Calculated properties

Calculations on AuPb3 in I-42m, no. 121 with PBEsol yield a volume of 27 Å³/atom. Experimentally, it has a volume of 26.27 Å³/atom (diffraction).

With HSE06, we obtain for the (100) surface of LaYBi in P4/nmm (9.2 Å film) a work function of 3.1 eV.

Calculations on the (010) facet of LiFeAl2O6 in C2/m, no. 12 (4.2 Å film) with HSE06 (remark: not the ground state) yield an ionization potential of 7.2 eV.

With r2SCAN, we obtain for Mg_Cu (next to 3 Ga and 6 La) in LaCuGa in P31m, no. 157 (1 in 18) a lattice constant a of 7.180 Å, a lattice constant c of 4.231 Å, a mean distance from the doped site to its 9 nearest neighbours of 3.055 Å and a change in volume per atom of 1.002 %.

Calculations on Hf substituting for Yb in YbH2O2Cl in P21/m (12.5% Hf) with r2SCAN yield a lattice constant a of 6.191 Å, a lattice constant b of 3.529 Å, a lattice constant c of 6.588 Å, a mean distance from the doped site to its 6 nearest neighbours of 2.186 Å and a change in volume per atom of -0.521 %.

Calculations on Ta_Zr in ZrSnPtS6 in P3m1, no. 156 (1 in 4) with MACE-MPA-0 (machine-learned potential) (remark: doubtful: it includes the strain energy of another functional's geometry) yield a substitution energy of 1.5 eV.

With r2SCAN, we obtain for Ge3C4 in Cm, no. 8 a lattice constant a of 14.62 Å, a lattice constant b of 2.706 Å and a lattice constant c of 10.70 Å.

With PBEsol, we obtain for a (10-10) film of MgSc2SnO6 (about 9 Å thick (on the ordered crystal's own axes), with Al for the outermost Sc) a mean distance to the nearest neighbour of 1.970 Å, a height between the outermost atoms of 7.291 Å and a distance from a replaced site to the nearest atom of the rest of the film of 1.727 Å.

Calculations on Se_Sb (site 1 of 2) in In4P3Sb in P1, no. 1 (1 in 4) with HSE06 yield a calculated widest gap near the Fermi level of 0.387 eV and a calculated gap between filled and empty levels of 0.000 eV.

With BEEF-vdW, we obtain for Zr substituting for Mg in AlB2-type MgB2 in P6/mmm (1 in 24) a substitution energy of -2.2 eV.

With HSE06+D3(BJ), we obtain for neutral B_i in Sb3Te2S in P-3m1, no. 164 (48-atom cell) (remark: doubtful) a net spin moment of the cell of 0.499 μB and a largest spin moment on one atom of 0.037 μB.

Calculations on the (001) facet of FeZn2 in Cmcm, no. 63 (4.2 Å film) with r2SCAN+rVV10 (remark: doubtful: it includes the strain energy of another functional's geometry) yield a surface energy of 1.6 J/m2.

Calculations on the (100) facet of Na2AgAsS4 in I-4, no. 82 (10.5 Å film) with r2SCAN yield a surface energy of 0.2 J/m2.

Calculations on Hf2Ni2Au in P4/mbm, no. 127 with LDA (VWN) yield a density of states within about 0.2 eV of the Fermi level of 0.566 states/eV per atom.

With EAM (force field), we obtain for Ta2WCo9 in P-3m1 an elastic constant C44 of 53.44 GPa, a Poisson's ratio (Hill average) of 0.370, a longitudinal speed of sound in a polycrystal of 4.956 km/s, a transverse speed of sound in a polycrystal of 2.254 km/s and an elastic Debye temperature of 327.7 K.

Calculations on neutral V_Te (site 3 of 5) in a sheet of Bi2Sb2STe5 (20-atom cell) with HSE06@PBE (remark: doubtful) yield an ionization potential of 5.0 eV.

Calculations on a (11-20) film of MgYAu4Zn2 (about 9 Å thick, with Ag for the outermost Au) with PBEsol yield a work function of 4.1 eV.

With BEEF-vdW, we obtain for Bi_W (site 1 of 2) in TaW2MoP4 in P3m1, no. 156 (1 in 8) a density of states within about 0.4 eV of the Fermi level of 0.409 states/eV per atom.

With PET-OMat-S (machine-learned potential), we obtain for Ti2MoNi in Fm-3m, no. 225 a volume of 15 Å³/atom.

With vdW-DF-cx, we obtain for Lu2O2Se in P6_3/mmc, no. 194 a hole mass (harmonic mean over directions) of 0.672 m_e.

With PBEsol, we obtain for the (001) surface of Sr3GeO in Pnma (7.1 Å film) (remark: doubtful: the cell's symmetry or starting geometry may have kept it from a lower structure) a surface energy of 0.6 J/m2.

Calculations on the (11-20) facet of Sc4RhAu2Ag in R-3m, no. 166 (7.1 Å film) with r2SCAN yield a calculated band gap of 0.0 eV.

Calculations on Si_Bi in a sheet of SrBiSe2F (1 in 4) with r2SCAN (remark: doubtful) yield an ionization potential of 4.7 eV.

With r2SCAN+rVV10, we obtain for the (001) surface of KCN in Pmmn (21.1 Å film) a calculated band gap of 5.1 eV.